{"formula": "Ni4GeSi3", "sg": "Amm2", "case": "+1.5% biaxial strain in the (001) plane", "xc": "WC", "density of states within about 0.2 eV of the Fermi level [states/eV per atom]": 0.303}
{"formula": "Hf4NbN5", "sg": "I4/mmm", "xc": "PBE", "formation energy [eV/atom]": -1.61}
{"formula": "CuPt-ordered Ga2PAs", "sg": "R3m", "xc": "PET-OMAD-S (machine-learned potential)", "energy relative to the P-4m2 order [meV/atom]": 1.595}
{"formula": "PdIr3GeSi", "sg": "Pmma", "case": "at a pressure of 6 GPa", "xc": "PBE", "volume [Å³/atom]": 14.2}
{"formula": "ordered GeS1.75Se0.25", "sg": "P3m1", "case": "(0001)-plane biaxial strain: +2%", "xc": "HSE06", "theoretical band gap [eV]": 0.68}
{"formula": "LiAlI4", "sg": "P-4m2", "xc": "PET-OMat-S+D3(BJ) (machine-learned potential)", "remark": "doubtful: the cell is unstable against strain in DFT", "elastic constant C11 [GPa]": 21.13, "elastic constant C12 [GPa]": 34.29, "elastic constant C13 [GPa]": 22.85, "elastic constant C33 [GPa]": 20.89, "elastic constant C44 [GPa]": 4.86}
{"formula": "SnF2Br2", "sg": "Cmmm", "case": "(010)-plane biaxial strain: -2.4%", "xc": "rVV10", "remark": "doubtful", "hole mass (harmonic mean over directions) [m_e]": 2.929}
{"formula": "Ga4AlBN6", "sg": "Cm", "xc": "PBEsol", "lattice constant a [Å]": 11.40, "lattice constant b [Å]": 3.075, "lattice constant c [Å]": 7.259, "density [g/cm³]": 5.416, "mean distance to the nearest neighbour [Å]": 1.801, "β of the conventional cell [°]": 105.1}
{"formula": "B2NAs", "sg": "P-4m2", "xc": "PW91", "remark": "without LO-TO splitting", "highest zone-center phonon frequency [cm-1]": 839}
{"formula": "L12-ordered Fe3Pd", "xc": "BLYP", "lowest optical phonon at the zone centre (negative if imaginary) [cm⁻¹]": 82.88}
{"formula": "Pb3Zr2S7", "sg": "I4/mmm", "xc": "PBE", "theoretical smallest direct gap [eV]": 1.054}
{"formula": "Co3Fe", "sg": "Pm-3m", "xc": "r2SCAN", "volume [Å³/atom]": 11.1}
{"formula": "LiAlBiNbO6", "sg": "Pm", "xc": "PBEsol", "formation energy [eV/atom]": -2.40}
{"formula": "CaO", "case": "(001)-plane biaxial strain: +3%", "lab value": "unstrained CaO (Fm-3m): volume = 13.95 Å³/atom (298 K, diffraction)", "xc": "WC", "volume [Å³/atom]": 14.2}
{"formula": "ordered InSe0.5S0.5", "sg": "R3m", "xc": "GW (G0W0@PBE)", "theoretical smallest direct gap [eV]": 1.197}
{"formula": "wurtzite InP", "sg": "P63mc", "lab value": "InP (F-43m): longitudinal speed of sound = 4.99 km/s, Debye temperature = 321 K; InP (sphalerite, F-43m): Knoop hardness = 535 kgf/mm² (H15 load); InP (zincblende, F-43m): Poisson's ratio = 0.369 (300 K, stress and strain within {111} plane; derived from measured elastic constants, ultrasonic wave velocity), transverse speed of sound = 3.1 km/s (300 K)", "xc": "GFN1-xTB (tight binding)", "elastic constant C44 [GPa]": 20.21, "Poisson's ratio (Hill average)": 0.333, "Vickers hardness (empirical estimate) [GPa]": 3.839, "longitudinal speed of sound in a polycrystal [km/s]": 4.737, "transverse speed of sound in a polycrystal [km/s]": 2.368, "elastic Debye temperature [K]": 264.6}
{"formula": "ordered W0.25Mo0.75S2", "sg": "Pmm2", "case": "under biaxial strain of +2% in the (010) plane, other dimensions fixed", "xc": "HSE06@PBE", "theoretical band gap [eV]": 1.09}
{"formula": "Zn2Hg2SeTe3", "sg": "Cm", "xc": "LDA", "remark": "doubtful: it includes the strain energy of another functional's geometry", "formation energy [eV/atom]": -0.20}
{"formula": "ordered CGe1.5Si3.5", "sg": "Cm", "xc": "GFN1-xTB (tight binding)", "volume [Å³/atom]": 19.1}
{"formula": "Cd2AsBr", "sg": "R3m", "xc": "PBE+D3(BJ)", "lowest optical phonon at the zone centre (negative if imaginary) [cm⁻¹]": 29.27}
{"formula": "Hf2W2AlC3", "sg": "P-3m1", "xc": "PBE", "theoretical band gap [eV]": 0.00}
{"formula": "ordered Sn0.25Si0.75C", "sg": "P-43m", "case": "(111)-plane biaxial strain: -0.5%", "xc": "PBEsol", "mean electron effective mass [m_e]": 0.62}
{"formula": "Mg2GdCu9", "sg": "P63/mmc", "xc": "PBE+U", "largest spin moment on one atom [μB]": 6.930}
{"formula": "InNaO", "sg": "P4/mmm", "xc": "PBEsol", "volume [Å³/atom]": 16.6}
{"formula": "SrPbHf2O6", "sg": "P4/mmm", "xc": "LDA", "theoretical band gap [eV]": 3.17}
{"formula": "Cs2LiSbI6", "sg": "Fm-3m", "xc": "LDA", "hole mass (harmonic mean over directions) [m_e]": 0.758}
{"formula": "NaLiSe2", "sg": "P63/mmc", "xc": "PET-OMat-S (machine-learned potential)", "remark": "without LO-TO splitting", "highest zone-center phonon frequency [cm-1]": 223}
{"formula": "SnWO5", "sg": "Pmm2", "xc": "r2SCAN", "formation energy [eV/atom]": -1.90}
{"formula": "GaAl3O6", "sg": "R-3", "case": "R-3 order with 12% unlike pairs", "xc": "PBE", "volume [Å³/atom]": 9.1}
{"formula": "BaPbTeSe", "sg": "R3m", "xc": "RPBE", "theoretical band gap [eV]": 1.69}
{"formula": "W3Re", "sg": "P2/m", "lab value": "W0.75Re0.25 (alloy, A2 (bcc), Im-3m): Debye temperature = 351 K (calorimetric, low-temperature limit)", "xc": "PBE", "transverse speed of sound in a polycrystal [km/s]": 2.745, "elastic Debye temperature [K]": 363.4}
{"formula": "BAs", "sg": "P63/mmc", "case": "(0001)-plane biaxial strain: -0.5%", "lab value": "unstrained BAs (zinc blende, F-43m): highest zone-centre phonon = 697.7 cm⁻¹ (single crystal, Raman spectroscopy)", "xc": "r2SCAN+rVV10", "remark": "without LO-TO splitting", "highest zone-center phonon frequency [cm-1]": 855}